hybrid DFT (HSE06) predicts that SnGeO3 (space group No. 148) has a theoretical band-gap energy of 3.0 eV.
DFT (PBEsol) predicts that monoclinic MgWO4 (shear strain of +3.38% between the [100] and [010] directions) has a lowest ω_opt(Γ) (< 0 if imaginary) of 98.17 cm^-1, an average ε∞ of 4.407 and an orientationally averaged refractive index in the long-wavelength limit of 2.099. In experiments on unstrained MgWO4 (P2/c), the refractive index is 2.0478 (at 633 nm, middle principal value, prism coupler).
rigid-ion Morse (force field) predicts that scheelite ZrGeO4 (P = 5 GPa) (remark: without LO-TO splitting) has a maximum zone-center phonon frequency (no LO-TO splitting) of 925 cm^-1. As measured, ZrGeO4 (I41/a) at ambient pressure has a highest zone-centre phonon of 802 cm⁻¹ (powder, Raman spectroscopy).
DFT (r2SCAN) gives KAlS2 (space group No. 122) a lowest ω_opt(Γ) (< 0 if imaginary) of 72.62 cm^-1, an average ε∞ of 3.703, an orientationally averaged refractive index in the long-wavelength limit of 1.924 and a refractive index difference ne − no of -0.050.
DFT (r2SCAN) gives Al6N2P2SbAs (space group P1) a lowest ω_opt(Γ) (< 0 if imaginary) of 91.69 cm^-1.
DFT (r2SCAN) predicts that ordered GaP0.8Sb0.2 (space group No. 119) has a mean atomic volume of 22 Å³/atom.
DFT (LDA) predicts that ordered MnS0.25Se0.25Te0.5 (space group No. 160) has a magnetization M of 2.3 Bohr magnetons per atom.
DFT (PBEsol) predicts that Sc2InYN4 (space group No. 8) has a mean atomic volume of 12 Å³/atom.
hybrid DFT (HSE06) gives ordered Ba2Zn0.5Cd0.5 (space group No. 65) an elastic Debye temperature θD of 137.2 K.
DFT (LDA) predicts that Na2CaCl4 (space group Cmmm) has an incompressibility of 23 GPa.
r2SCAN+SOC predicts that CuAg (space group No. 164) (remark: doubtful) has an average vF of 12.06 10⁵ m/s.
r2SCAN+SOC gives VMo2 (space group No. 139) a mean atomic volume of 15 Å³/atom.